{"compound": "zincblende InP", "experiment": "volume = 25.03 Å³/atom (diffraction)", "method": "DFT-LDA", "volume [Å³ per atom]": 24.6}
{"compound": "zincblende ZnO", "experiment": "ZnO (P63mc): volume = 11.80 Å³/atom (diffraction)", "method": "PET-OMat-S+D3(BJ) (machine-learned potential)", "volume [Å³ per atom]": 12.1}
{"compound": "rock-salt PbSe", "space_group": "Fm-3m", "experiment": "volume = 28.45 Å³/atom (120 K, diffraction)", "method": "GGA-PBE", "volume [Å³ per atom]": 29.9}
{"compound": "Al₄Ni₃Co", "space_group": "Im-3m", "method": "SevenNet-0 (machine-learned potential)", "volume [Å³ per atom]": 11.9}
{"compound": "AlB2-type HfB2", "space_group": "P6/mmm", "experiment": "volume = 9.90 Å³/atom (diffraction)", "method": "BLYP", "volume [Å³ per atom]": 10.3}
{"compound": "LiInSi", "space_group": "F-43m", "method": "DFT-LDA", "volume [Å³ per atom]": 19.2}
{"compound": "PtCu", "space_group": "P4/mmm", "method": "PET-OMAD-S (machine-learned potential)", "volume [Å³ per atom]": 13.2}
{"compound": "B2 YMg", "space_group": "Pm-3m", "experiment": "volume = 27.20 Å³/atom (diffraction)", "method": "PET-MAD-S 1.6 (machine-learned potential)", "volume [Å³ per atom]": 27.8}
{"compound": "tetragonal ZnF₂", "system": "at 12 GPa", "experiment": "ZnF2 (P42/mnm) at ambient pressure: volume = 11.56 Å³/atom (293 K, diffraction)", "method": "MS2", "volume [Å³ per atom]": 10.7}
{"compound": "delafossite AlCuO₂", "space_group": "R-3m", "system": "uniaxial [11-20] strain of -0.75%", "experiment": "unstrained AlCuO2 (R-3m): volume = 10.04 Å³/atom (diffraction)", "method": "rigid-ion Morse (force field)", "volume [Å³ per atom]": 9.8}
{"compound": "antifluorite Li2S", "space_group": "Fm-3m", "experiment": "volume = 15.62 Å³/atom (diffraction)", "method": "r²SCAN", "volume [Å³ per atom]": 15.6}
{"compound": "hcp Y", "space_group": "P63/mmc", "experiment": "volume = 33.79 Å³/atom (diffraction)", "method": "MEAM (force field)", "volume [Å³ per atom]": 33.2}
{"compound": "hcp Zr", "system": "at 4 GPa", "experiment": "Zr (P63/mmc) at ambient pressure: volume = 23.28 Å³/atom (diffraction)", "method": "optB86b-vdW", "volume [Å³ per atom]": 22.0}
{"compound": "CsCl-type AgMg", "experiment": "volume = 17.64 Å³/atom (diffraction)", "method": "GGA-PBE", "volume [Å³ per atom]": 18.5}
{"compound": "matlockite-type BaFCl", "space_group": "P4/nmm", "experiment": "volume = 23.25 Å³/atom (diffraction)", "method": "GGA-PBEsol", "volume [Å³ per atom]": 22.8}
{"compound": "antifluorite Na₂Se", "experiment": "volume = 26.31 Å³/atom (diffraction)", "method": "GGA-PBEsol", "volume [Å³ per atom]": 26.0}
{"compound": "Al₂InN₃", "space_group": "I-4m2", "method": "PET-OMat-S (machine-learned potential)", "volume [Å³ per atom]": 12.3}
{"compound": "fcc K", "experiment": "K (Im-3m): volume = 75.62 Å³/atom (diffraction)", "method": "GGA-PBEsol", "remark": "doubtful", "volume [Å³ per atom]": 70.9}
{"compound": "2H-SiC", "system": "ε_biax = +0.5% in the (10-10) plane", "experiment": "unstrained SiC (P63mc): volume = 10.34 Å³/atom (diffraction)", "method": "r2SCAN+rVV10", "volume [Å³ per atom]": 10.4}
{"compound": "ZrS", "space_group": "P4/nmm", "experiment": "volume = 19.88 Å³/atom (diffraction)", "method": "r²SCAN", "volume [Å³ per atom]": 18.0}
{"compound": "Ru", "space_group": "Fm-3m", "experiment": "Ru (P63/mmc): volume = 13.57 Å³/atom (diffraction)", "method": "GGA-PBEsol", "volume [Å³ per atom]": 13.4}
{"compound": "gamma-CuTi", "space_group": "P4/nmm", "system": "at 6 GPa", "experiment": "CuTi (P4/nmm) at ambient pressure: volume = 14.22 Å³/atom (diffraction)", "method": "EAM (force field)", "volume [Å³ per atom]": 14.1}
{"compound": "Cu3Au-type Ir₃Nb", "experiment": "volume = 14.75 Å³/atom (diffraction)", "method": "GGA-PBEsol", "volume [Å³ per atom]": 14.6}
{"compound": "wurtzite CdSe", "space_group": "P6₃mc", "experiment": "volume = 28.05 Å³/atom (diffraction)", "method": "MACE-MPA-0 (machine-learned potential)", "volume [Å³ per atom]": 30.3}